SrI2 (Pnma) (uniaxial [100] strain of +1.5%) was studied in SCAN, where its computed minimum direct energy gap equals 4.278 eV. Within PBE+D3(BJ), In2GaAlO6 (Cm) (+2% biaxial strain in the (001) plane, other dimensions held) is found to have a computed minimum direct energy gap of 1.450 eV. Within DFT-PBE, InSc3O6 (R3) (under biaxial strain of +2% in the (0001) plane, other dimensions fixed) is found to have a computed minimum direct energy gap of 3.525 eV. Within PBE+SOC, rock-salt YN (Fm-3m) is found to have a computed minimum direct energy gap of 0.555 eV. In experiments on it, the smallest direct gap is 1.45 eV (powder, optical absorption edge). LiGaS2 (P-3m1) (-3% (0001) biaxial strain) was studied in GW (G₀W₀@PBE), where its computed minimum direct energy gap equals 3.075 eV. Measurements on LiGaS2 (Pna21) find an optical gap of 4.02 eV (at 80 K, from a Tauc plot of absorption, on a single crystal). Within HSE06@PBE, cubic perovskite SrHfO3 (under 4 GPa) is found to have a computed minimum direct energy gap of 5.871 eV. In experiments on SrHfO3 (Pnma), the band gap is 6.1 eV (film, spectroscopic ellipsometry). Within PBEsol+D3, Zn2SeTe (P3m1) is found to have a computed minimum direct energy gap of 0.545 eV. In the lab, ZnSe0.5Te0.5 (alloy, F-43m) shows a band gap of 2.12 eV. InGaP2 (P3m1) (-3% (0001) biaxial strain) was studied in DFT-PBEsol, where its computed minimum direct energy gap equals 0.749 eV. Measurements on unstrained InGaP2 (alloy, F-43m) find a band gap of 1.9 eV (295 K). Within DFT-PBE, ZnPbO2 (P4mm) (under 3 GPa) is found to have a computed minimum direct energy gap of 1.441 eV. MgZnO2 (P3m1) (-0.5% biaxial strain in the (0001) plane) was studied in HSE06@PBE, where its computed minimum direct energy gap equals 3.298 eV. Measurements on MgZnO2 (alloy, P63mc) find a band gap of 4.5 eV (film). Within HSE06@PBE, Mg2CdO3 (C2/m) (+1.5% biaxial strain in the (100) plane) is found to have a computed minimum direct energy gap of 3.863 eV. Within HSE06@PBE, Al2TaNbO8 (Cm) (+1.5% (001) biaxial strain) is found to have a computed minimum direct energy gap of 5.813 eV. Sn5GeSi4 (Imm2) (-3% biaxial strain in the (001) plane) was studied in HSE06@PBE, where its computed minimum direct energy gap equals 1.410 eV. GaAl2P3 (P3m1) was studied in DFT (LDA), where its computed minimum direct energy gap equals 1.921 eV. SnZnSi2O6 (C2/c) (+1.5% (100) biaxial strain) was studied in DFT-r2SCAN, where its computed minimum direct energy gap equals 3.648 eV. Within DFT-HSE06, Te3MoO12 (P4/mmm) is found to have a computed minimum direct energy gap of 1.527 eV. Within DFT-PBEsol, Mo2S3Te (P3m1) is found to have a computed minimum direct energy gap of 0.997 eV. InGa5P3As3 (P3m1) (under 4.5 GPa) was studied in PBE0@PBE, where its computed minimum direct energy gap equals 2.268 eV. Within GW (G₀W₀@PBE), NaMgAs (P4/nmm) (under biaxial strain of -2.25% in the (001) plane, other dimensions fixed) is found to have a computed minimum direct energy gap of 1.875 eV. Within WC, GaAlSe3 (Cm) is found to have a computed minimum direct energy gap of 0.934 eV. delafossite AgTaN2 (R-3m) (+2% biaxial strain in the (0001) plane) was studied in DFT-PBEsol, where its computed minimum direct energy gap equals 1.236 eV. SnSi3Ge4 (Amm2) (-2.4% (010) biaxial strain) was studied in mBJ, where its computed minimum direct energy gap equals 0.301 eV. Ga2AsBi (P-4m2) (-1.5% (110) biaxial strain) was studied in DFT-HSE06, where its computed minimum direct energy gap equals 0.208 eV. W2Mo2S3Se5 (P3m1) (at 8 GPa) was studied in DFT (LDA), where its computed minimum direct energy gap equals 1.458 eV.